Calculated properties

When bulk NbTe4 (P4/mcc) is measured, the band gap is 0 eV (metallic, no gap). The (110) surface plane of NbTe₄ [P4/mcc] (t_film = 9.2 Å) was studied in PBEsol, where its calculated E_g equals 0.00 eV.
Cs₂TlInI₄ [P2/m] was studied in PBE, where its calculated E_g equals 2.50 eV.
Within PBE0@PBE, a (001) thin film of SiO₂ (slab thickness of about 9 Å) is found to have a calculated E_g of 6.33 eV.
Within PBE, ZnCd₂Mn₃Te₆ [P312] (remark: not the ground state) is found to have a calculated E_g of 0.00 eV.
The (001) surface plane of Ge-III (5.3 Å thick hydrogen-passivated film) was studied in HSE06, where its calculated E_g equals 2.52 eV.
When Sc2O3 (Ia-3) is measured, the band gap is 5.7 eV. Within HSE06, Sc₂O₃ [R3̄c] is found to have a calculated E_g of 6.06 eV.
As measured, HfN (Fm-3m) has a band gap of 0 eV (a metal, no gap). Within PBE, HfN [I4/mmm] is found to have a calculated E_g of 0.00 eV.
Experiment gives bulk Zn (P63/mmc) a band gap of 0 eV (a metal, no gap). Within PBE, the (10-11) surface of hcp Zn [P63/mmc] (8.3 Å film) is found to have a calculated E_g of 0.00 eV.